At the r²SCAN level, tetragonal Be$_2$B$_4$C$_5$ (space group #119) shows a volume per atom of 6.7 Å³/atom. According to PBE0, cubic ordered Ba$_{0.25}$Sr$_{1.75}$GaNbO$_6$ (space group #215) has a volume per atom of 12.3 Å³/atom. According to HSE, orthorhombic SrNb$_2$N$_4$ (space group #62) has a volume per atom of 12.6 Å³/atom. At the r²SCAN level, orthorhombic CaHgTi$_2$O$_6$ (space group #26) shows a volume per atom of 11.4 Å³/atom. At the r²SCAN level, rhombohedral Al$_5$CN$_4$ (space group #160) shows a volume per atom of 10.8 Å³/atom. According to r2SCAN+rVV10, triclinic CsAg$_3$Hg$_2$SnAs$_4$Se$_{12}$ (space group #1) has a volume per atom of 28.2 Å³/atom. According to HSE, tetragonal Li$_2$BeSiS$_4$ (space group #82) has a volume per atom of 17.8 Å³/atom. According to r²SCAN, orthorhombic CsKHfO$_3$ (space group #62) has a volume per atom of 19.5 Å³/atom. According to HSE, MnSe (space group P63/mmc) has a volume per atom of 24.3 Å³/atom. In experiments on MnSe (P63mc), the volume is 24.70 Å³/atom (diffraction). According to r2SCAN+rVV10, rhombohedral Tl$_2$PbCr$_2$O$_8$ (space group #166) has a volume per atom of 15.5 Å³/atom. At the r2SCAN+U level, monoclinic MnV$_5$O$_{12}$ (space group #6) shows a volume per atom of 9.8 Å³/atom. At the HSEsol level, monoclinic MgCd$_5$Si$_6$P$_{12}$ (space group #7) shows a volume per atom of 20.8 Å³/atom.